DFT results

We ran DFT-PBE on MgCd$_{2}$SSe$_{2}$ (space group P$\bar{3}$m1, trigonal) and found that its Debye temperature derived from elastic moduli is 290.2 K. We ran DFT-PBE on Y$_{3}$CoSi$_{3}$ (space group C2/m, monoclinic) and found that its ΔH$_{f}$ is -0.8 eV per atom. We ran rev-vdW-DF2 on Ba$_{2}$CdOsO$_{6}$ (space group Fm$\bar{3}$m, cubic) and found that its mean density of states in a window of roughly ±0.2 eV centred on E$_{F}$ is 0.512 states/eV per atom, its near-E$_{F}$ spin polarization is 93.79 % and its maximum local spin moment is 1.272 Bohr magnetons. When Ag1 Cu1 O4 V2 (space group Cm) is calculated with PBE+U, the ΔH$_{f}$ is -1.8 eV per atom. When ZrI4 (space group P-43m) (+2% biaxial strain in the (001) plane, other dimensions held) is calculated with PBE0@PBE, the calculated bandgap is 4.4 eV. When MoAg (space group P$\bar{6}$m2, hexagonal) is calculated with DFT (LDA), the V/N is 16 Å^3/atom. We ran GW (G0W0 from LDA) on rock salt BaS (space group Fm$\bar{3}$m, cubic) ((001) biaxial strain, ε$_{∥}$ = +1.5%, ε$_{⊥}$ = 0) and found that its calculated bandgap is 3.6 eV. Experimentally, unstrained BaS (rock salt, Fm-3m) has a band gap of 3.8 eV. When alpha-CsCl (space group Pm-3m) (+0.75% biaxial strain in the (111) plane) is calculated with DFT-r2SCAN, the V/N is 36 Å^3/atom. In the lab, unstrained CsCl (Pm-3m) shows a volume of 34.84 Å³/atom (diffraction). When ordered W$_{0.25}$Mo$_{0.75}$S$_{2}$ (space group P$\bar{6}$m2, hexagonal) (uniaxial strain ∥ [11$\bar{2}$0]: +1.5%) is calculated with PET-OMat-S+D3(BJ) (machine-learned potential), the V/N is 18 Å^3/atom. We ran DFT-r2SCAN on δ-TaN (space group Fm-3m) (remark: doubtful) and found that its mean density of states in a window of roughly ±0.2 eV centred on E$_{F}$ is 0.365 states/eV per atom. When HfSiO$_{4}$ (space group Cmmm, orthorhombic) (uniaxial strain ∥ [001]: -0.75%) is calculated with HSE06@PBE, the calculated minimum direct energy gap is 3.678 eV. When ordered Hf$_{0.5}$Zr$_{0.5}$S$_{2}$ (space group I4$_{1}$/a, tetragonal) is calculated with DFT-PBE, the electron band mass is 0.34 m_0. When ordered In$_{0.6}$Al$_{0.4}$As$_{0.4}$Sb$_{0.6}$ (space group R3m, rhombohedral) (+2% biaxial strain parallel to (0001)) is calculated with PET-OMat-S (machine-learned potential), the strain-induced change in total energy is 6.934 meV atom⁻¹ and the mean in-plane stress (negative in compression) is 1.743 GPa. When LiBS$_{2}$ (space group P3m1, trigonal) (uniaxial strain ∥ [0001]: +2%) is calculated with DFT (LDA), the electron band mass is 0.39 m_0. When Li$_{4}$Co$_{3}$OF$_{8}$ (space group Cm, monoclinic) ((100) biaxial strain, ε$_{∥}$ = +2%, ε$_{⊥}$ = 0) is calculated with WC, the maximum local spin moment is 2.678 Bohr magnetons. When ordered CsCl$_{0.5}$I$_{0.5}$ (space group R$\bar{3}$m, rhombohedral) is calculated with HSE06@PBE, the calculated bandgap is 5.2 eV. We ran DFT-PBEsol on BaCaTi2O6 (space group P4/mmm) (at 12 GPa) and found that its electron band mass is 0.53 m_0. We ran DFT-PBEsol on Nb$_{3}$Ni$_{2}$Al$_{7}$ (space group Fmmm, orthorhombic) and found that its ΔH$_{f}$ is -0.2 eV per atom. We ran SCAN on ordered Zr$_{0.25}$Ti$_{0.75}$Si$_{0.5}$Ge$_{0.5}$ (space group Pmm2, orthorhombic) (remark: doubtful: it includes the strain energy of another functional's geometry) and found that its ΔH$_{f}$ is -0.5 eV per atom. We ran MACE-MPA-0 (machine-learned potential) on YAg2 (space group I4/mmm) (+0.75% shear strain between [110] and [001]) (remark: without LO-TO splitting) and found that its highest Γ-point phonon frequency is 149 cm⁻¹. When Zn$_{7}$S$_{4}$Se$_{3}$ (space group R3m, rhombohedral) (R3m ordering, 14% unlike pairs) is calculated with PET-OMat-S+D3(BJ) (machine-learned potential), the V/N is 21 Å^3/atom. When Nb3W3Zn4 (space group Amm2) (-3.6% biaxial strain in the (010) plane, other dimensions held) is calculated with DFT-PBE, the mean density of states in a window of roughly ±0.2 eV centred on E$_{F}$ is 0.393 states/eV per atom, the strain-induced change in total energy is 66.14 meV atom⁻¹ and the mean in-plane stress (negative in compression) is -19.93 GPa. We ran PBE+D3(BJ) on NbWO4 (space group P-6m2) (+1.5% biaxial strain in the (0001) plane, other dimensions held) (remark: doubtful) and found that its strain-induced change in total energy is 9.960 meV atom⁻¹. When Si$_{3}$CSn$_{2}$ (space group P3m1, trigonal) (+1.5% biaxial strain parallel to (0001)) is calculated with PET-OMat-S (machine-learned potential), the strain-induced change in total energy is 4.326 meV atom⁻¹ and the mean in-plane stress (negative in compression) is 2.136 GPa. When Pd$_{3}$AlPb$_{2}$I$_{2}$ (space group Imm2, orthorhombic) is calculated with rev-vdW-DF2, the V/N is 26 Å^3/atom. We ran DFT-PBEsol on ordered In$_{0.8}$Al$_{0.2}$Sb (space group R3m, rhombohedral) and found that its density is 5.420 g/cc, its mean NN distance is 2.773 angstrom, its cell length a is 4.564 angstrom, its unit-cell parameter c is 55.80 angstrom and its Sb-site bond length averaged over the 4 nearest neighbours is 2.794 angstrom. When TiMo$_{2}$SnSe$_{8}$ (space group C2/m, monoclinic) is calculated with DFT-PBEsol, the cell length a is 11.88 angstrom, the lattice constant b is 6.723 angstrom, the unit-cell parameter c is 7.757 angstrom, the density is 6.153 g/cc, the mean NN distance is 2.542 angstrom and the β (conventional cell) is 120.4 deg. We ran DFT-PBEsol on ordered VW$_{0.5}$Mo$_{0.5}$Te$_{4}$ (space group Pmm2, orthorhombic) and found that its calculated bandgap is 0.0 eV. We ran DFT-PBEsol on Ag and found that its V/N is 17 Å^3/atom. Experimentally, it has a volume of 17.06 Å³/atom (diffraction). When MoSn$_{3}$S$_{8}$ (space group R$\bar{3}$m, rhombohedral) is calculated with PET-OMat-S (machine-learned potential) (remark: not the ground state), the C$_{44}$ is 23.07 GPa, the Poisson's ratio (Hill) is 0.225, the polycrystalline P-wave velocity is 3.938 km s⁻¹, the polycrystalline transverse sound velocity is 2.346 km s⁻¹ and the Debye temperature derived from elastic moduli is 266.8 K. When MoO$_{2}$Br$_{2}$ (space group Cc, monoclinic) is calculated with rev-vdW-DF2 (remark: doubtful), the hole effective mass (harmonic mean over directions) is 1.392 m_0. When GaAlO$_{3}$ (space group Cm, monoclinic) (uniaxial strain ∥ [001]: +1.5%) is calculated with DFT-PBEsol, the cell length a is 11.97 angstrom, the lattice constant b is 2.983 angstrom, the unit-cell parameter c is 5.808 angstrom, the density is 4.783 g/cc, the mean NN distance is 1.831 angstrom and the distance from gallium to the closest atom in its first coordination shell is 1.823 angstrom.